{"formula": "Co-Pd-Cu compound Co2Pd2Cu3", "sg": "Imm2", "case": "on the lattice of Co2Pd2Ni3", "xc": "DFT-r2SCAN", "magnetization M [μB/atom]": 0.62}
{"formula": "barium calcium telluride Ba3CaTe4", "sg": "P4/mmm", "xc": "DFT (LDA)", "isotropic shear modulus μ (Hill approximation) [GPa]": 20.16, "VRH Young's modulus [GPa]": 51.09, "second-order elastic constant C11 [GPa]": 61.80, "second-order elastic constant C12 [GPa]": 37.29, "second-order elastic constant C13 [GPa]": 9.82}
{"formula": "titanium molybdenum silicide Ti2MoSi2", "sg": "P4/mbm", "xc": "PET-OMat-S (machine-learned potential)", "E_form [eV per atom]": -0.73}
{"formula": "Ba3Ta2O3S4", "sg": "P63", "xc": "BEEF-vdW", "electronic density of states near the Fermi level (within about 0.4 eV) [states/eV per atom]": 0.300}
{"formula": "Mg4MnCd3S4Te4", "sg": "Cm", "case": "+3% uniaxial strain along [010]", "xc": "DFT-PBEsol", "electron band mass [m₀]": 0.18}
{"formula": "iron nickel boride Fe2NiB", "sg": "Pnma", "case": "+1.5% shear strain between [001] and [100]", "xc": "PET-OMat-S (machine-learned potential)", "energy relative to the unstrained structure [meV per atom]": 0.663, "stress in shear [GPa]": 1.451}
{"formula": "Mo-W compound Mo2W7", "sg": "P-3m1", "xc": "PET-OMat-S (machine-learned potential)", "K_0 [GPa]": 284}
{"formula": "C3H3BrN2O3", "sg": "P21/m", "xc": "r2SCAN+rVV10", "electron band mass [m₀]": 4.11}
{"formula": "Mn-Fe-Pt-Ni compound MnFePtNi", "sg": "Pmmm", "case": "at 3 GPa", "xc": "DFT-PBEsol", "electronic density of states near the Fermi level (within about 0.4 eV) [states/eV per atom]": 0.906, "maximum site-projected spin moment [Bohr magnetons]": 2.966}
{"formula": "In2CuSb", "sg": "Amm2", "xc": "PET-OMat-S (machine-learned potential)", "lowest Γ-point phonon frequency excluding acoustic modes (imaginary reported as negative) [cm^-1]": 49.56}
{"formula": "manganese gallium bismuth oxide MnGa2BiO8", "sg": "Cmmm", "xc": "DFT-r2SCAN", "V/N [Å³ per atom]": 10.6}
{"formula": "Ac2SeTeH2", "sg": "P-3m1", "case": "on the lattice of Ac2SeTeF2", "xc": "DFT-HSE06", "K_0 [GPa]": 50}
{"formula": "Ta-Cr-Ag compound Ta2CrAg", "sg": "P4/mmm", "xc": "RPA@r2SCAN", "E_form [eV per atom]": 0.26}
{"formula": "V-Ru-Ir compound V2Ru3Ir3", "sg": "R-3m", "case": "+5.4% shear strain between [0001] and [11-20]", "xc": "DFT-r2SCAN", "electronic density of states near the Fermi level (within about 0.2 eV) [states/eV per atom]": 0.752, "energy relative to the unstrained structure [meV per atom]": 19.77, "stress in shear [GPa]": 8.698}
{"formula": "Li2MnSiSe4", "sg": "I-42m", "case": "+2.25% biaxial strain in the (001) plane, other dimensions held", "xc": "r2SCANh", "magnetization M [μB/atom]": 0.62}
{"formula": "Al2SeSCl2", "sg": "Pm", "case": "-2.4% uniaxial strain along [010]", "xc": "G0W0+BSE", "E_b^exc of the direct-exciton ground state [eV]": 0.502, "spectral reflectance at 589 nm [%]": 11.32, "optical constant n at 589 nm": 2.014}
{"formula": "Mn-Au-Ag compound MnAuAg", "sg": "I4mm", "xc": "rMS-RPBEl", "magnetization M [μB/atom]": 1.38}
{"formula": "KTlRuF6", "sg": "F-43m", "xc": "SOGGA11", "remark": "doubtful: the average over energy may be far from the value at the Fermi level itself, and can even change the other way", "electronic density of states near the Fermi level (within about 0.2 eV) [states/eV per atom]": 0.894}
{"formula": "lutetium carbide LuC2", "sg": "C2/c", "case": "on the lattice of GdC2", "xc": "DFT-PBEsol", "⟨d_NN⟩ [Å]": 1.648, "mean bond length between the Lu site and its 10 nearest neighbours [Å]": 2.660}
{"formula": "SrCu2SiS4", "sg": "P-42c", "case": "at 6 GPa", "xc": "WC", "calculated band-gap energy [eV]": 1.08, "experiment": "SrCu2SiS4 (P3121) at ambient pressure: band gap = 3.04 eV (powder, 295 K, diffuse reflectance)"}
{"formula": "cadmium zinc sulfide Cd2Zn5S7", "sg": "R3m", "xc": "Stillinger-Weber (force field)", "isotropic shear modulus μ (Hill approximation) [GPa]": 32.90, "VRH Young's modulus [GPa]": 87.00, "second-order elastic constant C11 [GPa]": 132.9, "second-order elastic constant C12 [GPa]": 56.71, "second-order elastic constant C13 [GPa]": 56.14, "second-order elastic constant C33 [GPa]": 130.5}
{"formula": "cubic La2O3", "sg": "Ia-3", "xc": "PBEsol+D3", "calculated E_g^dir [eV]": 3.578, "experiment": "La2O3 (C-form, Ia-3): optical gap = 5.6 eV (film, onset of strong absorption, UV absorption edge)"}
{"formula": "In-Bi compound InBi", "sg": "P4/mmm", "case": "at 2 GPa", "xc": "DFT-HSE06", "remark": "doubtful", "average electron speed at the Fermi level [10⁵ m/s]": 10.21}
{"formula": "Zr6O2N", "sg": "P-31m", "case": "on the lattice of Zr6C2N", "xc": "DFT-r2SCAN", "electronic density of states near the Fermi level (within about 0.2 eV) [states/eV per atom]": 0.408, "isotropic shear modulus μ (Hill approximation) [GPa]": 90.97, "VRH Young's modulus [GPa]": 223.2, "second-order elastic constant C11 [GPa]": 275.4, "second-order elastic constant C12 [GPa]": 67.51, "second-order elastic constant C13 [GPa]": 70.49}
{"formula": "yttrium nickel germanide Y2NiGe3", "sg": "P6/mmm", "case": "-3% biaxial strain in the (11-20) plane", "xc": "PET-OMat-S (machine-learned potential)", "V/N [Å³ per atom]": 19.0}
{"formula": "barium molybdenum oxide Ba3MoO6", "sg": "C2/m", "case": "+4.5% shear strain between [100] and [010]", "xc": "SCAN0", "calculated E_g^dir [eV]": 4.740}
{"formula": "Lu2AsSb", "sg": "R-3m", "xc": "GAM", "V/N [Å³ per atom]": 26.6}
{"formula": "Ca2CdPBi", "sg": "Cmc21", "case": "-0.75% uniaxial strain along [100]", "xc": "GW (G₀W₀@r2SCAN)", "calculated E_g^dir [eV]": 1.030}
{"formula": "AgPAsN", "sg": "I212121", "xc": "DFT-r2SCAN", "calculated density [g/cm3]": 5.671, "⟨d_NN⟩ [Å]": 2.031, "a [Å]": 4.959, "unit-cell parameter b [Å]": 6.249, "c-axis length [Å]": 8.609, "mean bond length between the Ag site and its 6 nearest neighbours [Å]": 2.747}
{"formula": "LaNi3PtAl6", "sg": "Amm2", "xc": "DFT-r2SCAN", "calculated density [g/cm3]": 6.543, "⟨d_NN⟩ [Å]": 2.522, "a [Å]": 3.979, "unit-cell parameter b [Å]": 7.023, "c-axis length [Å]": 12.21, "mean first-shell distance at the Al site [Å]": 2.706}
{"formula": "Co3FeSe4S4", "sg": "C2/m", "xc": "rVV10", "lowest Γ-point phonon frequency excluding acoustic modes (imaginary reported as negative) [cm^-1]": -95.41}
{"formula": "lead indium zinc phosphide Pb3In2Zn2P4", "sg": "P-3m1", "xc": "DFT-PBEsol", "E_form [eV per atom]": -0.06}